At the MACE-MPA-0 (machine-learned potential) level, Mn<sub>3</sub>Fe<sub>2</sub>Co<sub>3</sub> (space group Pmm2, orthorhombic) shows a volume of 11 Å³/atom. According to MEAM (force field), aluminium (space group R-3m, rhombohedral) has a volume of 17 Å³/atom. Experiment gives Al (Fm-3m) a volume of 16.60 Å³/atom (diffraction). At the PET-MAD-S 1.6 (machine-learned potential) level, ordered LaRu<sub>2</sub>Al<sub>0.5</sub>In<sub>1.5</sub>B (space group I4mm, tetragonal) shows a volume of 18 Å³/atom. According to r²SCAN, Ti<sub>2</sub>FeIr (space group Fm-3m, cubic) has a volume of 14 Å³/atom. According to SevenNet-0 (machine-learned potential), BiSb<sub>3</sub>SeTe<sub>5</sub> (space group Imm2, orthorhombic) has a volume of 32 Å³/atom. At the MACE-MPA-0 (machine-learned potential) level, Ca<sub>5</sub>MgS<sub>6</sub> (space group C2/m, monoclinic) shows a volume of 22 Å³/atom. According to GGA-PBEsol, TiAlN<sub>2</sub> (space group R-3m, rhombohedral) has a volume of 9 Å³/atom. According to r²SCAN, CoRu<sub>2</sub>PtNi<sub>3</sub> (space group Imm2, orthorhombic) has a volume of 12 Å³/atom. According to r²SCAN, Lu<sub>2</sub>Pt (space group Pnma, orthorhombic) has a volume of 23 Å³/atom. According to HSE, aluminium monotelluride (space group Fm-3m, cubic) has a volume of 24 Å³/atom. According to GGA-PBEsol, rock-salt NbC (space group Fm-3m) has a volume of 11 Å³/atom. Experiment gives it a volume of 11.16 Å³/atom (diffraction). According to r2SCAN+rVV10, CdI2-type cobaltous bromide has a volume of 24 Å³/atom. At the r²SCAN level, ZrPt<sub>4</sub>Hg<sub>4</sub> (space group I4/mmm, tetragonal) shows a volume of 18 Å³/atom. At the SevenNet-0 (machine-learned potential) level, cubic tin(IV) oxide (space group Pa-3, cubic) shows a volume of 12 Å³/atom. As measured, SnO2 (P42/mnm) has a volume of 11.92 Å³/atom (diffraction). According to GGA-PBEsol, rhombohedral nickel subselenide (space group R32, rhombohedral) has a volume of 14 Å³/atom. When it is measured, the volume is 15.21 Å³/atom (diffraction). According to HSE, Li4BaAs2 (space group R-3m) has a volume of 21 Å³/atom. At the SevenNet-l3i5 (machine-learned potential) level, Mn<sub>5</sub>Fe (space group P1, triclinic) shows a volume of 11 Å³/atom. According to GGA-PBEsol, Mg<sub>2</sub>PdAu<sub>6</sub> (space group C2/m, monoclinic) has a volume of 17 Å³/atom. According to GGA-PBEsol, Sc<sub>2</sub>MnFeCGe<sub>2</sub> (space group Cm, monoclinic) has a volume of 14 Å³/atom. According to SevenNet-0 (machine-learned potential), RuZnO<sub>4</sub> (space group P2/c, monoclinic) has a volume of 11 Å³/atom. According to r2SCAN+rVV10, Zn2SeTe (space group I-42d) has a volume of 25 Å³/atom. According to LAK, Co8Fe4Si3Ge (space group Pm-3m) has a volume of 12 Å³/atom. According to GGA-PBEsol, La<sub>3</sub>Pt<sub>2</sub>CuIn<sub>3</sub> (space group P-62m, hexagonal) has a volume of 23 Å³/atom. According to CHGNet 0.3.0 (machine-learned potential), ScTa<sub>4</sub>Fe<sub>5</sub> (space group P4/mmm, tetragonal) has a volume of 14 Å³/atom. At the GGA-PBEsol level, ordered ZrAuAl<sub>0.25</sub>Ga<sub>0.75</sub> (space group P-43m, cubic) shows a volume of 20 Å³/atom. According to r²SCAN, MgAgF<sub>4</sub> (space group P2<sub>1</sub>/c, monoclinic) has a volume of 12 Å³/atom. According to r2SCAN+SOC, HfTa<sub>3</sub>Pt<sub>4</sub>Si<sub>4</sub> (space group Pm, monoclinic) has a volume of 15 Å³/atom. At the GGA-PBEsol level, Ca<sub>2</sub>LaAg<sub>2</sub>Al<sub>7</sub> (space group R-3m, rhombohedral) shows a volume of 20 Å³/atom. According to r²SCAN, W2Au10Zn3Pd (space group Amm2) has a volume of 16 Å³/atom. At the GGA-PBEsol level, AgSnGe<sub>2</sub>Te<sub>4</sub> (space group P2/m, monoclinic) shows a volume of 26 Å³/atom. At the HSE level, Ti<sub>2</sub>V<sub>2</sub>Cr (space group Fmmm, orthorhombic) shows a volume of 14 Å³/atom. At the PET-OMAD-S (machine-learned potential) level, Ba<sub>6</sub>Se<sub>5</sub> (space group C2/m, monoclinic) shows a volume of 38 Å³/atom.